First-principles data

hybrid DFT (HSE06) predicts that gallium(III) arsenate [P21/c] has a calculated minimum vertical band gap of 3.073 eV. MS-PBEl predicts that MgHgSn2P4 [I-4] has a hole effective mass (harmonic mean over directions) of 0.210 m₀. SCC-DFTB+LJ (tight binding) gives C14H8N2 [P21] (under 1.5 GPa) (remark: doubtful: this method may have relaxed the cell to another structure than the given one) a hole effective mass (harmonic mean over directions) of 6.488 m₀. mBEEF predicts that Fe4WMoTi6 [I4/mmm] (remark: doubtful: it includes the strain energy of another functional's geometry) has a formation energy of -0.23 eV atom⁻¹. DFT-PBEsol predicts that FeCo3Si2 [C2/m] (at 2.5 GPa) has a magnetic moment of 0.67 μB/atom. hybrid DFT (HSE06) gives Cu3Se2 [R32] (ε_biax = +3.6% in the (0001) plane, all other strains zero) an electronic density of states near the Fermi level (within about 0.2 eV) of 0.618 states/eV per atom. SevenNet-0 (machine-learned potential) predicts that Sn2LaCsO6 [P4/mmm] (-1.5% [001] uniaxial strain) has an E(ε) − E(0) of 2.164 meV/atom and a uniaxial normal stress (compression negative) of -3.283 GPa. DFT-PBEsol predicts that Ca3SrPo4 [Pm-3m] (ε_biax = +1.5% in the (110) plane, all other strains zero) has a strong-absorption onset (α = 10 μm⁻¹) of 2.318 eV, an optical reflectivity at a wavelength of 589 nm of 32.04 %, an index of refraction at 589 nm of 3.585, an optical constant k at λ = 589 nm of 0.279, an index of refraction at 193 nm of 1.021 and an optical constant k at λ = 193 nm of 2.071. hybrid DFT (HSE06) gives Zn4CdMgSe6 [P3m1] (-0.75% [1-100] uniaxial strain) an average lateral strain of 0.234 %. SevenNet-l3i5 (machine-learned potential) gives CoHf4Zr [P4/mmm] (+1.2% [001] uniaxial strain) an E(ε) − E(0) of 0.514 meV/atom and a uniaxial normal stress (compression negative) of 0.668 GPa. DFT-PBEsol predicts that Hf3Zr3Ta2N2 [Fmmm] has a V/N of 17.4 Å³ per atom. DFT (r2SCAN) predicts that HgRbNO3Cl2 [P63/mmc] has a conduction-band effective mass of 1.09 m₀. DFT (LDA) predicts that SnCo2Ni5 [I4/mmm] (under 10 GPa) has a magnetic moment of 0.54 μB/atom. HISS gives Eu2H3Cl [P-3m1] (ε_biax = +1.6% in the (0001) plane) a calculated VBM–CBM gap of 1.92 eV. PET-MAD-S 1.6+D3(BJ) (machine-learned potential) predicts that C7H7ClO4 [P-1] has a softest optical mode frequency at q = 0 (negative if unstable) of 39.03 cm-1. HSE06+D3(BJ) gives C3HITe3 [P21/c] (under 4 GPa) a calculated VBM–CBM gap of 0.95 eV. DFT (r2SCAN) gives InAlNi2 [Pmma] an electronic density of states near the Fermi level (within about 0.4 eV) of 0.436 states/eV per atom. CHGNet 0.3.0 (machine-learned potential) gives manganese aluminium boride MAB phase [Cmmm] (-1% [001] uniaxial strain) an E(ε) − E(0) of 0.235 meV/atom and a uniaxial normal stress (compression negative) of -0.909 GPa. DFT-PBEsol gives Be3Hg4Se2Te5 [R3m] a formation energy of -0.18 eV atom⁻¹. BEEF-vdW gives Ag3TlHfS4 [P-43m] a B0 of 28 GPa. optPBE-vdW gives Cu2ZnSiS2Se2 [Fmm2] (at 8 GPa) a V/N of 18.6 Å³ per atom. DFT (LDA) gives NpSe [Fm-3m] an elastic stiffness coefficient c12 of 2.96 GPa, an elastic stiffness coefficient c44 of 15.79 GPa, a maximum local spin moment of 3.456 μB and a polycrystalline Poisson's ratio ν (Hill average) of 0.297. Experimentally, it has an ordered moment of 1.3 μB (for Np). r²SCAN+D3(BJ) gives CdUSr2O6 [Fm-3m] (remark: doubtful) a hole effective mass (harmonic mean over directions) of 1.115 m₀. SevenNet-l3i5 (machine-learned potential) gives TiTaC [R3m] a formation energy of -0.64 eV atom⁻¹.